MgScSe₄Y in #74, gap: own, wavelength: 589, thickness: 500; r2SCAN with independent particles and r2SCAN's gap; polarization anisotropy of the absorption onset: 0.30 eV; α(589 nm): 0.63 per μm; theoretical maximum solar cell efficiency for a film 500 nm thick: 14.3 %; high-frequency dielectric constant ε_∞ in the independent-particle approximation: 6.49
PdSnSr in #62; r²SCAN; cell volume per atom: 24.8 Å3/atom
Co₃La₂O₂Se₄ in #115, double counting: following, kelvin: 600; PBEsol+DMFT at 600 K, paramagnetic; paramagnetic DMFT band gap: 2.1 eV; DMFT long-time local moment along one axis in the paramagnetic state, maximum over sites: 2.8 μB; maximum DMFT instantaneous local moment √⟨m_z²⟩: 2.83 μB
Cl₄O₃S₂ in #1, without spin polarization; r2SCAN+D4; cell volume per atom: 21.4 Å3/atom
ZrCuSiAs-type AsLaMnO, transition: Néel; r2SCAN fit to orders; Weiss temperature θ from a fit to spin-configuration energies: -2466 K; magnon bandwidth from energy mapping: 158 meV; magnon speed from a fit to the energies of magnetic configurations: 28.1 km s⁻¹
BO₄Sb in #88; r²SCAN; calculated band gap E_g: 1.76 eV
Cl₄I₂Mn in #82; r2SCAN+U; largest local moment: 4.36 μB; magnetization: 0.00 T; energy by which FM order is favored over the best competing order: -1 meV per magnetic atom
Ir₄Ni in #139, along: 0 0 1; r²SCAN; ideal tensile strength: 44.4 GPa; elongation at peak tensile stress: 24 %
AlB₂Cr₃ in #47; r²SCAN; largest local moment: 1.97 μB; magnetization: 0.24 T; absolute spin polarisation at the Fermi level: 27 %
ZrTiSe4 in P2/m; r2SCAN+D3; net spin moment: 0.00 Bohr magnetons per atom
AgB₅S₈ in #111; r²SCAN; cell volume per atom: 15.2 Å3/atom
Be₄C₃Mo in #194; r²SCAN; cell volume per atom: 7.5 Å3/atom
Mg₃NiS₄ in #221; r2SCANh; calculated band gap E_g: 2.06 eV
PtSbY in #216, compare: elements; LDA; calculated LDA band gap: 0.42 eV; vs measured: band gap = 0.16 eV (high-temperature resistivity)
As₂Li₄O₇ in #5; r²SCAN; cell volume per atom: 12.9 Å3/atom
CaFe₃GeMn₃P₃ in #187; GGA-PBE; cell volume per atom: 13.1 Å3/atom
CoH₆Sc in #216; r²SCAN; crystal density: 3.03 g/cm³; energy above the convex hull of competing phases: -18 meV/atom; cohesive energy per atom: 3.19 eV/atom
RbCuZnS2 in I-4m2; r²SCAN; crystal density: 4.41 g/cm³; energy above the convex hull of competing phases: 24 meV/atom; cohesive energy per atom: 3.32 eV/atom; vs measured: RbCuZnS2 (tetragonal): density = 4.34 g/cm³ (calculated from X-ray cell)
Cu₃HfNaSe₄ in #215; r²SCAN; cell volume per atom: 23.5 Å3/atom
CrNa₂O₆Re in #225; r2SCAN+U; cell volume per atom: 11.0 Å3/atom
InLuS₂ in #166; HSE06; calculated smallest direct gap: 2.55 eV
OsSiTa₄ in #124, without spin polarization; GGA-PBE; E_form: -0.30 eV/atom
BeCs₂CuF₆ in #11; r²SCAN; net spin moment: 0.00 Bohr magnetons per atom
Ba₂O₆ScW in #225; GGA-PBE; crystal density: 7.13 g/cm³; energy above the convex hull of competing phases: -16 meV/atom; cohesive energy per atom: 6.39 eV/atom; density of states at the Fermi level: 0.27 per eV per atom